First-principles data

## tetragonal Fe4 Ni1 Pd4 (#139), (110) slab, 11.4-Å-thick slab
r²SCAN results
remark: doubtful: it includes the strain energy of another functional's geometry
surface energy: 1.98 J/m²

## MgB4 (Pnma), Cd substituting for B (4-fold site), 1 in 32
GGA-PBEsol results
calculated gap between filled and empty levels: 0.000 eV

## pyrite-type SiN2
r²SCAN results
lattice constant a: 4.441 Å
experiment: a = 4.437 Å

## rhombohedral Ag4 Ba1 Ca2 La1 (#166), K_{Ba}, 1/4 substitution
GGA-PBEsol results
density of states within about 0.4 eV of the Fermi level: 0.683 states/eV per atom

## trigonal La3 S1 Se2 (#164), neutral Kr_{i}, 24-atom supercell
r²SCAN results
largest shift of a host atom: 0.306 Å

## monoclinic Cl2 I2 In2 Rb1 Tl1 (#10)
PBEsol0+SOC results
elastic Debye temperature: 114.2 K

## orthorhombic N1 Ti1 Zr1 (#59), P_{N}, 1/8 substitution
r2SCAN+SOC results
density of states within about 0.4 eV of the Fermi level: 0.635 states/eV per atom

## tetragonal Fe5 Pd2 Pt3 (#123), (110) slab, 7.6-Å-thick slab
HSE06 results
magnetic moment: 1.86 μB per atom

## tetragonal Ga1 In2 Se1 Te2 (#107), neutral Se_{Ga}, 30-atom supercell
r²SCAN results
density of states within about 0.4 eV of the Fermi level: 0.388 states/eV per atom

## trigonal Li1 Na1 Te2 Zn1 (#156), (11-20) slab, 8.8-Å-thick slab
HSE06 results
ionization energy: 5.52 eV

## PdRhNi2AsP (P4mm)
GGA-PBEsol results
volume: 12.7 Å³ per atom

## monoclinic Ag2 Ge1 Se1 Te2 (#8), Sb_{Te}, 1/12 substitution
HSE06 results
calculated widest gap near the Fermi level: 0.301 eV
calculated gap between filled and empty levels: 0.000 eV